Computed values

Task: estimate the r2SCAN result for the (110) surface of HfNbTi₃C₅ (space group I4mm) (4.4 Å film).
Answer: density of states within about 0.2 eV of the Fermi energy 0.254 states/eV per atom

Q: What does HISS give for the (010) surface of Sr₂ZrSnO₆ (space group P2₁/c) (8.7 Å film)?
A: The calculated min. direct gap is 4.952 eV.

Task: estimate the r2SCAN result for Mg2NdSi2 (space group P4/mmm).
Answer: net magnetic moment μ 0.69 μB per atom

Q: What does r2SCAN give for the (010) surface of HfNb₁₁ (space group Cmmm) (7.0 Å film)?
A: The calculated bandgap is 0.00 eV.

Q: What does HSE06 give for the (010) surface of InGaAl₃As₅ (space group Cm) (4.1 Å film)?
A: The calculated bandgap is 2.48 eV.

Task: estimate the HSE06 result for a neutral Cs monovacancy in CsSnF₃ (space group Pnma) (40-atom cell).
Answer: calculated largest energy gap near the Fermi level 4.175 eV and calculated highest occupied to lowest unoccupied eigenvalue gap 0.000 eV

Task: estimate the PBEsol result for the (101̄0) surface of Y₂RhGa₃ (space group P6₃/mmc) (9.4 Å film).
Answer: vacuum work function 3.12 eV

Task: estimate the HSE06 result for a neutral Pd monovacancy (site 4 of 5) in NbPd₁₂Sn₃ (space group P4/mmm) (32-atom cell, from the pure elements) (remark: doubtful: it includes the strain energy of another functional's geometry).
Answer: formation energy 2.16 eV

Q: What does OFR2 give for a Ti dopant on a Hf site (site 1 of 2) in Hf₄C₂AsTe (space group P6̄m2) (1 in 16)?
A: The density of states within about 0.4 eV of the Fermi energy is 0.332 states/eV per atom.

Task: estimate the LDA result for the (010) surface of Zn₂HfO₄ (space group Pbam) (14.4 Å film).
Answer: IP 6.27 eV

Q: What does r2SCAN give for W₂MoGe₂Si₄ (space group I4mm)?
A: The formation enthalpy is -0.21 eV per atom.

Task: estimate the LDA result for a neutral Zn monovacancy in Zr₄ZnO₂ (space group P2₁/m) (28-atom cell).
Answer: density of states within about 0.4 eV of the Fermi energy 0.511 states/eV per atom

Task: estimate the r2SCAN+D3(BJ) result for a neutral vanadium-on-Sr antisite in SrAlVO₅ (space group C2/c) (32-atom cell).
Answer: total magnetic moment per cell 3 Bohr magnetons and maximum local spin moment 2.188 Bohr magnetons

Task: estimate the HSE06 result for Pb₄Sn₂S₂TeSe₃ (space group Cm).
Answer: formation enthalpy -0.48 eV per atom

Task: estimate the r2SCAN result for ScPtIn₂ (space group I4/mmm).
Answer: lattice parameter a 4.526 Å, lattice constant c 15.90 Å, volumetric mass density 9.581 g/cm³, average distance from each atom to its closest neighbor 2.910 Å and minimum atomic pair distance r_min 2.803 Å

Task: estimate the r2SCAN result for an Al dopant on a Ge site in alpha-ThSi2-type LaGe₂ (space group I4₁/amd) (1 in 20).
Answer: substitution energy -0.02 eV

Task: estimate the PBEsol result for a Cs dopant on a Rb site (6-fold site) in Rb₃RhH₆ (space group Fm3̄m) (1 in 12).
Answer: substitution energy 0.15 eV

Q: What does SevenNet-l3i5 (machine-learned potential) give for a neutral O monovacancy in YSO (space group Cmce) (36-atom cell, from the pure elements)?
A: The formation energy is 5.13 eV.

Task: estimate the HSE06 result for MnFe₄PtNi₄ (space group P4mm).
Answer: net magnetic moment μ 1.91 μB per atom

Task: estimate the rVV10 result for InGaGe₂Te₆ (space group P312).
Answer: formation enthalpy -0.12 eV per atom

Q: What does HSE06 give for the (001) surface of LiO (space group Pnma) (9.2 Å film)?
A: The calculated bandgap is 3.97 eV.
In experiments on bulk LiO (P63/mmc), the optical gap is 3.0 eV (powder, 295 K, UV/Vis diffuse reflectance).

Q: What does r2SCAN+SOC give for HfRhNi₄ (space group F4̄3m)?
A: The density of states within about 0.4 eV of the Fermi energy is 1.250 states/eV per atom.

Q: What does PBEsol+DMFT give for Hf₅VRu₄ (space group P4/mmm) (remark: not the ground state)?
A: The largest paramagnetic-state d-shell local moment at long times is 1.911 Bohr magnetons and the instantaneous d-shell moment (maximum over sites) is 2.526 Bohr magnetons.

Q: What does r2SCAN give for a Zn dopant on a Cu site in KNa₂Cu₃P₂ (space group R3̄m) (1 in 12)?
A: The calculated largest energy gap near the Fermi level is 0.612 eV and the calculated highest occupied to lowest unoccupied eigenvalue gap is 0.000 eV.

Task: estimate the HSE12 result for the (100) surface of Pb₄S₃Se (space group Pmmn) (10.5 Å film).
Answer: calculated bandgap 0.57 eV

Q: What does HSE06 give for a La dopant on an Y site in YZn₂Ga₂ (space group I4/mmm) (20% La) (remark: doubtful: differences from other cells or methods may come from unequal k-meshes, smearings or other settings)?
A: The density of states within about 0.4 eV of the Fermi energy is 0.229 states/eV per atom.

Task: estimate the PET-OMat-S (machine-learned potential) result for ScAgAs2 (space group P4/nmm).
Answer: second-order elastic constant C44 36.38 GPa, Poisson's ratio (Voigt–Reuss–Hill average) 0.302, polycrystalline longitudinal sound velocity 4.541 km/s, v_t (polycrystal) 2.418 km/s and θ_D from elastic constants 301.7 K

Q: What does GFN1-xTB (tight binding) give for In5As3PSb (space group P1)?
A: The bulk elastic modulus is 53 GPa.

Task: estimate the r2SCAN result for the (101) surface of La₂Pd₂Ge (space group P4/mbm) (10.6 Å film).
Answer: density of states within about 0.2 eV of the Fermi energy 0.514 states/eV per atom

Q: What does r2SCAN give for an Os dopant on a Fe site in FeRh₆Pt (space group P4/mmm) (1 in 4) (remark: doubtful)?
A: The substitution energy is 0.32 eV.

Q: What does PBEsol give for an In dopant on a Ga site in Sr₂RuGa₆ (space group P3̄) (1 in 18)?
A: The density of states within about 0.4 eV of the Fermi energy is 0.446 states/eV per atom.

Task: estimate the SCAN result for the (11-20) surface of Pb3Sn2Se5 (space group R-3m) (8.5 Å film).
Answer: IP 4.59 eV